Calculated properties

Formula  Space group  System  Method  Remark  Highest phonon wavenumber at q = 0 (without LO–TO splitting) [cm-1]  expt.
NbAs  I41md  at 2.5 GPa  PBEsol  without LO-TO splitting  280  NbAs (body-centred tetragonal, non-centrosymmetric (C4v), I41md) at ambient pressure: highest zone-centre phonon = 275 cm⁻¹ (single crystal, 300 K, Raman spectroscopy)
rock-salt PbTe  Fm-3m  -  PET-OMAD-S (machine-learned potential)  without LO-TO splitting  43  highest zone-centre phonon = 31.7 cm⁻¹ (a transverse optical mode, at 300 K)
beta-brass (ZnCu)  Pm-3m  +1% biaxial strain in the (111) plane  MACE-MPA-0 (machine-learned potential)  without LO-TO splitting  190  -
CaC2-type BaO2  -  +2.4% biaxial strain in the (001) plane  vdW-DF2  without LO-TO splitting  783  unstrained BaO2 (I4/mmm): highest zone-centre phonon = 843 cm⁻¹ (powder, Raman)
L11 CuPt  R-3m  +1.5% uniaxial strain along [0001]  PBEsol  without LO-TO splitting  234  -
HgCu2Ni  P4/mmm  -  PBEsol  without LO-TO splitting  224  -
AlGa2P2Sb  Cm  -  PET-OMat-S+D3(BJ) (machine-learned potential)  without LO-TO splitting  433  -
TaHf2C2N  P-3m1  -  PBEsol  without LO-TO splitting  654  -
rutile SnO2  P42/mnm  -  MACE-MPA-0+D3(BJ) (machine-learned potential)  without LO-TO splitting  726  highest zone-centre phonon = 782 cm⁻¹ (rutile, single crystal, B2g)
TiWN  P4/nmm  -  PET-MAD-S 1.6 (machine-learned potential)  without LO-TO splitting  554  -
MoTa  Pm-3m  -  EAM (force field)  without LO-TO splitting  174  -
L12 Co3Ta  -  -  PBEsol  without LO-TO splitting  267  -